compound, symmetry, case, functional, result, measured
Sc2O3 (scandium oxide), "R-3c, No. 167", -, PBEsol, ε(0) 20.4, Sc2O3 (Ia-3): static permittivity 14
intermetallic La2Cu2AlGa5, "Amm2, No. 38", under uniaxial strain of +2.4% in the [001] direction, vdW-DF3-opt1, DOS near EF (about ±0.2 eV) 0.344 states/eV per atom, -